rhombohedral barium metasilicate (BaSiO3) [#166], T = 300 K; r²SCAN; lattice thermal conductivity along the a axis: 3.4 W/m-K; lattice thermal conductivity along the b axis: 3.4 W/m-K; c-axis lattice thermal conductivity: 5.8 W/m-K
rhombohedral NiMn2Ti3(PO4)6 [#146], T = 600 K; r²SCAN+U; lattice thermal conductivity along the a axis: 1.8 W/m-K; lattice thermal conductivity along the b axis: 1.8 W/m-K; c-axis lattice thermal conductivity: 1.5 W/m-K
tetragonal Ca4BiAsO [#107], T = 600 K; r²SCAN; κph: 1.5 W/m-K; kL (no isotope scattering): 1.5 W/m-K; polycrystalline lattice thermal conductivity (100 nm grain size): 1.2 W/m-K; phonon thermal diffusivity Dph: 0.92 mm²/s; CV/V: 1.63 MJ/(m³ K); anharmonic phonon line width in % of frequency (heat-capacity-weighted average): 5.8
tetragonal HgBeTe2 [#122], T = 300 K; r²SCAN+rVV10; κph: 1.7 W/m-K; kL (no isotope scattering): 1.7 W/m-K; polycrystalline lattice thermal conductivity (100 nm grain size): 0.90 W/m-K; phonon thermal diffusivity Dph: 1.2 mm²/s; CV/V: 1.37 MJ/(m³ K); anharmonic phonon line width in % of frequency (heat-capacity-weighted average): 2.4
monoclinic ordered BaAs0.5P0.5 [#8], T = 600 K; r²SCAN+rVV10; lattice thermal conductivity along the a axis: 1.6 W/m-K; lattice thermal conductivity along the b axis: 1.5 W/m-K; c-axis lattice thermal conductivity: 1.0 W/m-K
NiAlS2 [I212121], at 300 K; r²SCAN; lattice thermal conductivity along the a axis: 4.4 W/m-K; lattice thermal conductivity along the b axis: 3.4 W/m-K; c-axis lattice thermal conductivity: 3.7 W/m-K
orthorhombic ordered TiGe1.5Si0.5 [#51], T = 600 K; r²SCAN (remark: metallic, and in good metals electrons carry most of the heat; by r2SCAN, their part is 31 W/(m K) at 300 K; the lattice part leaves out scattering by electrons, so may be too high); κph: 6.4 W/m-K; kL (no isotope scattering): 6.6 W/m-K; polycrystalline lattice thermal conductivity (100 nm grain size): 4.8 W/m-K; phonon thermal diffusivity Dph: 2.5 mm²/s; CV/V: 2.59 MJ/(m³ K); anharmonic phonon line width in % of frequency (heat-capacity-weighted average): 1.5
orthorhombic MgGaON [#29], T = 300 K; r²SCAN; κph: 54 W/m-K; kL (no isotope scattering): 57 W/m-K; polycrystalline lattice thermal conductivity (100 nm grain size): 23 W/m-K; phonon thermal diffusivity Dph: 21 mm²/s; CV/V: 2.55 MJ/(m³ K); anharmonic phonon line width in % of frequency (heat-capacity-weighted average): 0.43
tetragonal BeSnSb2 [#122], T = 600 K; r²SCAN+rVV10; κph: 8.9 W/m-K; kL (no isotope scattering): 9.0 W/m-K; polycrystalline lattice thermal conductivity (100 nm grain size): 3.5 W/m-K; phonon thermal diffusivity Dph: 6.1 mm²/s; CV/V: 1.45 MJ/(m³ K); anharmonic phonon line width in % of frequency (heat-capacity-weighted average): 1.3
cubic zirconium dodecaboride (ZrB12) [#225], T = 600 K; r²SCAN (remark: metallic, and in good metals electrons carry most of the heat; by r2SCAN, their part is 36 W/(m K) at 300 K; the lattice part leaves out scattering by electrons, so may be too high); κph: 7.9 W/m-K; kL (no isotope scattering): 8.3 W/m-K; polycrystalline lattice thermal conductivity (100 nm grain size): 7.1 W/m-K; phonon thermal diffusivity Dph: 1.8 mm²/s; CV/V: 4.31 MJ/(m³ K); anharmonic phonon line width in % of frequency (heat-capacity-weighted average): 4.0
orthorhombic La3CuO2S3 [#62], T = 300 K; r²SCAN; lattice thermal conductivity along the a axis: 2.5 W/m-K; lattice thermal conductivity along the b axis: 4.4 W/m-K; c-axis lattice thermal conductivity: 2.2 W/m-K
monoclinic Nd2Ta2O7Cl2 [#12], T = 600 K; r²SCAN; κph: 3.3 W/m-K; kL (no isotope scattering): 3.3 W/m-K; polycrystalline lattice thermal conductivity (100 nm grain size): 2.8 W/m-K; phonon thermal diffusivity Dph: 1.3 mm²/s; CV/V: 2.64 MJ/(m³ K); anharmonic phonon line width in % of frequency (heat-capacity-weighted average): 4.1
cubic Lu3Au3Sb4 [#220], T = 300 K; r²SCAN; κph: 0.96 W/m-K; kL (no isotope scattering): 1.0 W/m-K; polycrystalline lattice thermal conductivity (100 nm grain size): 0.70 W/m-K; phonon thermal diffusivity Dph: 0.56 mm²/s; CV/V: 1.72 MJ/(m³ K); anharmonic phonon line width in % of frequency (heat-capacity-weighted average): 1.9
monoclinic ThTa2O7 [#12], T = 300 K; r²SCAN; lattice thermal conductivity along the a axis: 1.9 W/m-K; lattice thermal conductivity along the b axis: 4.6 W/m-K; c-axis lattice thermal conductivity: 2.4 W/m-K
ternesite (calcium sulfosilicate), T = 300 K; r²SCAN; lattice thermal conductivity along the a axis: 1.3 W/m-K; lattice thermal conductivity along the b axis: 1.2 W/m-K; c-axis lattice thermal conductivity: 1.2 W/m-K
rhombohedral CaBiO3 [#146], T = 600 K; r²SCAN; lattice thermal conductivity along the a axis: 2.2 W/m-K; lattice thermal conductivity along the b axis: 2.2 W/m-K; c-axis lattice thermal conductivity: 1.9 W/m-K
triclinic AlPSe3S [#1], T = 300 K; r²SCAN+rVV10; κph: 4.6 W/m-K; kL (no isotope scattering): 4.7 W/m-K; polycrystalline lattice thermal conductivity (100 nm grain size): 3.0 W/m-K; phonon thermal diffusivity Dph: 3.1 mm²/s; CV/V: 1.46 MJ/(m³ K); anharmonic phonon line width in % of frequency (heat-capacity-weighted average): 0.95
monoclinic Sr2BiScO6 [#14], T = 600 K; r²SCAN; κph: 2.0 W/m-K; kL (no isotope scattering): 2.0 W/m-K; polycrystalline lattice thermal conductivity (100 nm grain size): 1.7 W/m-K; phonon thermal diffusivity Dph: 0.72 mm²/s; CV/V: 2.84 MJ/(m³ K); anharmonic phonon line width in % of frequency (heat-capacity-weighted average): 6.5
tetragonal BiCrWO6 [#102], T = 300 K; r²SCAN+U; κph: 3.8 W/m-K; kL (no isotope scattering): 3.8 W/m-K; polycrystalline lattice thermal conductivity (100 nm grain size): 3.0 W/m-K; phonon thermal diffusivity Dph: 1.5 mm²/s; CV/V: 2.59 MJ/(m³ K); anharmonic phonon line width in % of frequency (heat-capacity-weighted average): 3.0
A15 Mo3Pt [#223], T = 600 K; r²SCAN (remark: metallic, and in good metals electrons carry most of the heat; by PBEsol + spin-orbit coupling, their part is 11 W/(m K) at 300 K; the lattice part leaves out scattering by electrons, so may be too high); κph: 5.4 W/m-K; kL (no isotope scattering): 5.6 W/m-K; polycrystalline lattice thermal conductivity (100 nm grain size): 4.4 W/m-K; phonon thermal diffusivity Dph: 2.1 mm²/s; CV/V: 2.64 MJ/(m³ K); anharmonic phonon line width in % of frequency (heat-capacity-weighted average): 1.7
orthorhombic SrAl4S7 [#31], T = 600 K; r²SCAN; κph: 0.73 W/m-K; kL (no isotope scattering): 0.73 W/m-K; polycrystalline lattice thermal conductivity (100 nm grain size): 0.70 W/m-K; phonon thermal diffusivity Dph: 0.43 mm²/s; CV/V: 1.71 MJ/(m³ K); anharmonic phonon line width in % of frequency (heat-capacity-weighted average): 6.8
monoclinic SnSi2S6 [#15], T = 600 K; r²SCAN; κph: 1.3 W/m-K; kL (no isotope scattering): 1.3 W/m-K; polycrystalline lattice thermal conductivity (100 nm grain size): 1.0 W/m-K; phonon thermal diffusivity Dph: 0.80 mm²/s; CV/V: 1.65 MJ/(m³ K); anharmonic phonon line width in % of frequency (heat-capacity-weighted average): 3.8
3R-molybdenum ditelluride, T = 300 K; r²SCAN+rVV10; lattice thermal conductivity along the a axis: 26 W/m-K; lattice thermal conductivity along the b axis: 26 W/m-K; c-axis lattice thermal conductivity: 2.0 W/m-K; vs observed: MoTe2 (P63/mmc): thermal conductivity 19 W/(m K) (single crystal, in the basal plane, 300 K, beam-offset TDTR), thermal conductivity 2.5 W/(m K) (single crystal, along c, 300 K, TDTR)
Li2MnSiO4 [Pmn21], at 300 K; r²SCAN+U; κph: 10 W/m-K; kL (no isotope scattering): 10 W/m-K; polycrystalline lattice thermal conductivity (100 nm grain size): 6.1 W/m-K; phonon thermal diffusivity Dph: 3.8 mm²/s; CV/V: 2.71 MJ/(m³ K); anharmonic phonon line width in % of frequency (heat-capacity-weighted average): 1.3